Simulation summary

Formula, Symmetry, Case, Theory, Result, lab value
C12H14Cl2N2O8, #2, at 3 GPa, HSE06+D3, unit-cell parameter a 5.903 Å; b-axis lattice constant 6.236 Å; cell length c 9.406 Å; ρ 1.907 g/cm³; average distance from each atom to its closest neighbor 1.184 Å; d_min(H–first shell) 1.075 Å, "C12H14Cl2N2O8 (P-1): a = 6.069, b = 6.726, c = 9.8 Å (single crystal, 120 K, single-crystal X-ray diffraction, on the paper's own axes)"
Sc2S2Te, #71, -, r2SCAN, unit-cell parameter a 3.916 Å; b-axis lattice constant 5.100 Å; cell length c 12.64 Å; ρ 3.705 g/cm³; average distance from each atom to its closest neighbor 2.640 Å, -
VHfS4, #82, ferromagnetic, PBEsol, unit-cell parameter a 5.377 Å; cell length c 10.05 Å; ρ 4.087 g/cm³; average distance from each atom to its closest neighbor 2.226 Å, -
Fe2AlB2, #65, uniaxial strain ε = +1.2% along [100], r2SCAN, unit-cell parameter a 2.927 Å; b-axis lattice constant 10.90 Å; cell length c 2.857 Å; ρ 5.838 g/cm³; average distance from each atom to its closest neighbor 2.007 Å; d_min(B–first shell) 1.750 Å, "Fe2AlB2 (Cmmm): a = 2.926, b = 11.032, c = 2.868 Å (powder XRD, on the paper's own axes)"